{"compound": "weberite-type Gd3NbO7", "space_group": "Cmcm", "method": "hybrid DFT (HSE06)", "calculated minimum direct energy gap [eV]": 4.55}
{"compound": "Ba11BiCu6W6O36", "space_group": "P1", "method": "r2SCAN+U", "bulk modulus B [GPa]": 116}
{"compound": "Zn2InPN4", "space_group": "Pmn2_1", "method": "hybrid DFT (HSE06)", "calculated band gap [eV]": 2.85}
{"compound": "ordered Ta0.25Nb0.75C", "space_group": "Cmmm", "method": "DFT (r2SCAN)", "volume per atom [A^3/atom]": 11.2}
{"compound": "Ta3WNi2N", "space_group": "Fd-3m", "system": "(111) surface, no spin", "method": "DFT (r2SCAN)", "E_surf [J m-2]": 2.91}
{"compound": "InAl2N3", "space_group": "P42/mnm", "method": "DFT (r2SCAN)", "mass density [g/cm³]": 4.71, "energy above the lowest-energy combination of other phases [meV per atom]": 59, "cohesive energy Ec [eV per atom]": 5.06}
{"compound": "SrLa2Al2TiO9", "space_group": "P3c1", "method": "DFT (r2SCAN)", "volume per atom [A^3/atom]": 11.2}
{"compound": "Sc2SiAs", "space_group": "Cmcm", "system": "(111) surface", "method": "r2SCAN+rVV10", "E_surf [J m-2]": 1.12}
{"compound": "V6NiGe", "space_group": "Pm-3", "method": "DFT-PBEsol", "remark": "the magnetic order is undecided", "total magnetic moment per atom [μB per atom]": 0.18}
{"compound": "NpB6O12", "space_group": "R-3", "method": "r2SCAN+rVV10", "E_f [eV per atom]": -2.58}
{"compound": "Nb4AlC2", "space_group": "Cmcm", "method": "DFT (r2SCAN)", "volume per atom [A^3/atom]": 14.0}
{"compound": "Cs2PtSn3(10-10) surface", "space_group": "P-62m", "method": "r2SCAN+rVV10", "work function φ [eV]": 2.58}
{"compound": "Ca7Cu8NiO16", "space_group": "Fmm2", "method": "r2SCAN+U", "total magnetic moment per atom [μB per atom]": 0.00}
{"compound": "LuInSe2", "space_group": "R-3m", "method": "r2SCAN+rVV10", "bulk modulus B [GPa]": 45}
{"compound": "Mo2AlC MAX phase", "space_group": "P63/mmc", "system": "neutral Al vacancy, Al-rich", "method": "DFT (r2SCAN)", "formation energy [eV]": 2.07}
{"compound": "Cs2LiAlAs2", "space_group": "Cmce", "method": "r2SCAN+rVV10", "volume per atom [A^3/atom]": 28.2}
{"compound": "Ba2CdTi2O7", "space_group": "P-42_1m", "method": "hybrid DFT (HSE06)", "volume per atom [A^3/atom]": 18.1}
{"compound": "YbIrIn", "space_group": "Pnma", "method": "DFT (r2SCAN)", "total magnetic moment per atom [μB per atom]": 0.00}
{"compound": "TaMo5HTe8", "space_group": "P-1", "system": "(010) surface", "method": "DFT (r2SCAN)", "E_surf [J m-2]": 0.29}
{"compound": "Ag2Hg2TiF18", "space_group": "P-3", "method": "hybrid DFT (HSE06)", "calculated band gap [eV]": 2.97}
{"compound": "Cd3In3As2PSe3", "space_group": "Cm", "method": "DFT (r2SCAN)", "total magnetic moment per atom [μB per atom]": 0.00}
{"compound": "LaHfN2", "space_group": "R-3m", "system": "(10-14) surface", "method": "DFT (r2SCAN)", "E_surf [J m-2]": 1.10}
{"compound": "Nd7Pt3", "space_group": "P6_3mc", "method": "DFT (r2SCAN)", "mass density [g/cm³]": 9.14, "energy above the lowest-energy combination of other phases [meV per atom]": -4, "DOS at the Fermi level [per eV per atom]": 1.09}
{"compound": "AlSiAsO6", "space_group": "P42nm", "method": "DFT (r2SCAN)", "E_f [eV per atom]": -2.40}
{"compound": "SiSe2", "space_group": "P4_2/nmc", "method": "DFT (r2SCAN)", "volume per atom [A^3/atom]": 25.7, "experiment": "SiSe2 (Ibam): volume = 28.25 Å³/atom (diffraction)"}
{"compound": "Cs5Cu2In2ReSe10", "space_group": "C2/c", "method": "r2SCAN+rVV10", "volume per atom [A^3/atom]": 33.0}
{"compound": "Zr4NbGe3(210) surface", "space_group": "I4/mcm", "method": "DFT (r2SCAN)", "E_surf [J m-2]": 2.01}
{"compound": "In2W3O12", "space_group": "Pbcn", "system": "(100) surface", "method": "DFT (r2SCAN)", "E_surf [J m-2]": 0.44}
{"compound": "Ca4Au2Se3", "space_group": "P-3m1", "method": "DFT (r2SCAN)", "mass density [g/cm³]": 5.64, "energy above the lowest-energy combination of other phases [meV per atom]": 70, "cohesive energy Ec [eV per atom]": 4.26}
{"compound": "Na3Cu3P2", "space_group": "R-3m", "method": "DFT (r2SCAN)", "rigidity modulus [GPa]": 22, "E-modulus [GPa]": 56}
{"compound": "MgW4O12", "space_group": "P1", "system": "neutral vacant O site, O-rich conditions", "method": "r2SCAN+U", "formation energy [eV]": 4.36}
{"compound": "Bi4Nb10WTcO36", "space_group": "P-1", "method": "DFT (r2SCAN)", "E_f [eV per atom]": -2.49}